[r²SCAN+rVV10] CsCl-type YAg: energy required to separate the solid into free neutral atoms = 4.07 eV per atom
[revPBE] SrCrO₄ (P2₁/c): formation energy = -2.30 eV per atom; vs experiment: formation enthalpy = -1435 kJ/mol, or -2.479 eV/atom (monoclinic)
[vdW-DF2] hcp Y (P63/mmc): unit cell dimension a = 3.683 Å, c-axis length = 5.728 Å; vs experiment: a = 3.648, c = 5.732 Å (α-Y, Mg type)
[DD-RSH-CAM with spin-orbit coupling] tetragonal scheelite BiVO₄ (I4₁/a), structure relaxed at the r²SCAN level: calculated band gap = 3.71 eV
[r²SCAN] layered LiCoO₂: formation energy = -1.75 eV per atom; vs experiment: formation enthalpy = -679.6 kJ/mol (powder, 300 K)
[r²SCAN] rock-salt YS (Fm-3m): energy required to separate the solid into free neutral atoms = 5.79 eV per atom
[optB86b-vdW] orthorhombic GdMnO₃: formation energy = -2.82 eV per atom
[BEEF-vdW] ceria (CeO₂): unit cell dimension a = 5.503 Å; vs experiment: a = 5.41 Å (fluorite, X-ray diffraction)
[HSEsol] rock-salt SrS (Fm-3m): transverse optical phonon frequency at the Γ point = 189 1/cm; vs experiment: zone-centre TO phonon = 185 cm⁻¹
[AM05] Mn₅Si₃O₁₂ garnet: unit cell dimension a = 11.777 Å; vs experiment: a = 11.85 Å (diffraction)
[r²SCAN+D4] MnWO4 (P2/c): volume per atom = 11.3 Å^3/atom; vs experiment: volume = 11.50 Å³/atom (diffraction)
[AM05] rock-salt AgCl (Fm-3m): bulk modulus K = 50 GPa; vs experiment: bulk modulus = 43.9 GPa
[PBE+D3] tetragonal PbTiO₃: formation energy = -2.35 eV per atom; vs experiment: formation enthalpy = -1145.2 kJ/mol, or -2.3738 eV/atom (tetragonal, 298 K)
[HSE06 with spin-orbit coupling] Cs₂CdGe₃Se₈ (P2₁2₁2₁), geometry optimized at the r²SCAN+rVV10 level: calculated band gap = 2.34 eV; vs experiment: band gap = 2.49 eV (orthorhombic)
[r²SCAN] demicheleite-(Cl) (BiSCl): formation energy = -0.78 eV per atom; vs experiment: formation enthalpy = -208 kJ/mol (give or take 0.023, at 298 K, from decomposition pressures)
[G₀W₀@r²SCAN, plus r²SCAN's shift by spin-orbit coupling] vacancy-ordered double perovskite Cs₂TeBr₆, geometry optimized at the r²SCAN+rVV10 level: calculated band gap = 3.28 eV; vs experiment: optical gap = 2.68 eV (powder, UV-visible absorption)
[HSE] orthorhombic PtGe: unit cell dimension a = 5.993 Å, b-axis length = 3.524 Å, c-axis length = 6.147 Å; vs experiment: a = 5.719, b = 3.697, c = 6.084 Å (diffraction, on the paper's own axes)
[SCAN] tetragonal Mo₂N: formation energy = -0.30 eV per atom; vs experiment: formation enthalpy = -81.9 kJ/mol (at 298 K, by combustion calorimetry)
[HSEsol] β-Nb₃Br₈: volume per atom = 26.2 Å^3/atom; vs experiment: volume = 25.64 Å³/atom (diffraction)
[DFT-LDA] AgAsSe₂ (R-3m): volume per atom = 20.0 Å^3/atom; vs experiment: volume = 22.54 Å³/atom (diffraction)
[r²SCAN] Be₄B (P4/nmm): formation energy = -0.02 eV per atom; vs experiment: formation enthalpy = -18.8 kcal/mol (298 K)
[r²SCAN] chalcopyrite MnGeAs₂: unit cell dimension a = 5.823 Å, c-axis length = 11.066 Å
[BLYP] CsTmCdTe₃ (Cmcm): volume per atom = 42.0 Å^3/atom; vs experiment: volume = 36.54 Å³/atom (293 K, diffraction)
[OFR2] Ti5Ge3 (P63/mcm): volume per atom = 15.8 Å^3/atom; vs experiment: volume = 16.06 Å³/atom (diffraction)
[PBE0] magnetoplumbite (PbFe₁₂O₁₉): unit cell dimension a = 5.883 Å, c-axis length = 23.043 Å; vs experiment: a = 5.889, c = 23.07 Å
[r²SCAN+D3] Rh₂O₃ (R-3c): calculated E_g (direct) = 1.21 eV; vs experiment: Rh2O3 (III, Pbca): band gap = 1.2 eV
[HSE] reedmergnerite (NaSi₃BO₈): volume per atom = 11.5 Å^3/atom; vs experiment: volume = 11.33 Å³/atom (diffraction)
[revPBE] wurtzite ZnS (P63mc) (remark: of the electrons alone, at long wavelengths): refr. index = 2.40, birefringence = 0.0223; vs experiment: ZnS (cubic): refractive index = 2.368 (wavelength not clearly stated); ZnS (wurtzite, P63mc): size of the birefringence = 0.004 (single crystal, at 1400 nm)
[HSE] B2 ScAg (Pm-3m): formation energy = -0.26 eV per atom; vs experiment: formation enthalpy = -0.272 eV/atom
[HSE06+D3] MoF5 (C2/m) (remark: D3 may have made this false): calculated E_g (direct) = 2.48 eV
[rVV10] rock-salt TiN (Fm-3m): bulk modulus K = 271 GPa; vs experiment: bulk modulus = 277 GPa
[BLYP] ScCl₃ (R-3) (remark: it relaxed far from the starting structure): formation energy = -2.24 eV per atom; vs experiment: formation enthalpy = -215 kcal/mol (BiI3 type, 298 K)